First-principles data

Compound  Space group  Method  Remark  Result  expt.
Ag2CrO4  Pnma  PBE+D3  D3 may have made this false  lattice constant a 10.044 Å; lattice constant b 6.926 Å; lattice constant c 5.566 Å  a = 10.063, b = 7.029, c = 5.54 Å (on the paper's own axes)
cubic neodymium hexaboride (NdB$_{6}$)  Pm$\bar{3}$m  r²SCAN+rVV10  -  lattice constant a 4.123 Å  a = 4.126 Å (260 K, X-ray diffraction)
monoclinic tungsten(IV) oxide  -  PBEsol  -  lattice constant a 5.563 Å; lattice constant b 4.901 Å; lattice constant c 5.657 Å; cell angle β 120.87 degrees  a = 4.86, c = 2.77 Å (distorted rutile, rutile-type tetragonal cell of distorted structure, on the paper's own axes)
tetragonal Mn$_{3}$Ta$_{2}$O$_{8}$  I4$_{1}$/a  vdW-DF2  -  lattice constant a 11.610 Å; lattice constant c 9.977 Å  a = 11.273 Å (tetragonal anion-deficient fluorite-related, 300 K, powder neutron diffraction)
dioptase (CuSiO$_{3}$·H$_{2}$O)  -  r2SCAN  -  lattice constant a 14.580 Å; lattice constant c 7.756 Å  a = 14.61, c = 7.8 Å (dioptase (phenacite type), 298 K, X-ray diffraction)
monoclinic K$_{2}$AgIn$_{3}$Se$_{6}$  C2/c  PBE  -  lattice constant a 11.921 Å; lattice constant b 11.899 Å; lattice constant c 21.757 Å; cell angle β 98.17 degrees  -
orthorhombic Ag$_{2}$GeS$_{3}$  Cmc2$_{1}$  r²SCAN+rVV10  -  lattice constant a 11.679 Å; lattice constant b 7.027 Å; lattice constant c 6.415 Å  a = 11.79, b = 7.075, c = 6.342 Å (powder XRD refinement, on the paper's own axes)
cotunnite (plumbous chloride)  Pnma  PBE0  -  lattice constant a 7.750 Å; lattice constant b 4.556 Å; lattice constant c 9.363 Å  a = 7.605 Å (compiled crystal data, on the paper's own axes)